[DFT (r2SCAN)] GeLi2O3 (Cmc2_1): atomic volume = 10.6 Å3/atom; vs lab value: volume = 10.66 Å³/atom (diffraction)
[DFT (r2SCAN)] La2RhSn4 (P-1): atomic volume = 26.9 Å3/atom
[DFT (r2SCAN)] BaBi2MgZn (P2/m): atomic volume = 32.7 Å3/atom
[r2SCAN+rVV10] IrVO4 (Pnc2): atomic volume = 10.1 Å3/atom
[DFT (r2SCAN)] IrSn (P213): atomic volume = 17.4 Å3/atom; vs lab value: IrSn (P63/mmc): volume = 19.05 Å³/atom (diffraction)
[r2SCAN+U] CsCoMnF6 (C2/m): atomic volume = 15.8 Å3/atom
[DFT (r2SCAN)] CoLa2MnO6 (P2_1/m): atomic volume = 11.6 Å3/atom
[r2SCAN+U] NaNi2O4 (R-3m): atomic volume = 10.9 Å3/atom
[DFT (r2SCAN)] C3TiU4 (R-3m): atomic volume = 14.5 Å3/atom
[DFT (PBE)] I2Pb (Pa-3): atomic volume = 43.2 Å3/atom; vs lab value: I2Pb (R-3m): volume = 41.84 Å³/atom (diffraction)
[r2SCAN+U] CoLa2MgO6 (C2): atomic volume = 14.9 Å3/atom
[r2SCAN+rVV10] ordered AuI0.5Br0.5 (C2/m): atomic volume = 30.1 Å3/atom
[DFT (r2SCAN)] BiLiNa2O4 (P2/c): atomic volume = 12.0 Å3/atom
[r2SCAN+D4] FN3O2S (Cc): atomic volume = 14.0 Å3/atom
[DFT (r2SCAN)] AgCr2Fe3S8 (Imm2): atomic volume = 18.3 Å3/atom
[r2SCAN+rVV10] CFLa (C2/m): atomic volume = 16.4 Å3/atom
[DFT (r2SCAN)] Tm2Au (Pnma): atomic volume = 24.7 Å3/atom
[DFT (r2SCAN)] Rb3NaW2O8 (P-3m1): atomic volume = 18.5 Å3/atom
[r2SCAN+rVV10] LaN3Rb2Te2 (P-3m1): atomic volume = 32.2 Å3/atom
[r2SCAN+U] AlCsMo2O8 (P-3m1): atomic volume = 18.1 Å3/atom; vs lab value: volume = 17.87 Å³/atom (diffraction)
[r2SCAN+rVV10] AlCOSc (P6_3mc): atomic volume = 11.5 Å3/atom; vs lab value: AlCOSc (R-3m): volume = 11.55 Å³/atom (293 K, diffraction)
[r2SCAN+U] corundum-type Mn2O3 (R-3c): atomic volume = 10.3 Å3/atom; vs lab value: Mn2O3 (Ia-3): volume = 10.45 Å³/atom (diffraction)
[DFT (r2SCAN)] CoF4K (Cm): atomic volume = 13.8 Å3/atom
[DFT (r2SCAN)] F4InK (Cmcm): atomic volume = 17.7 Å3/atom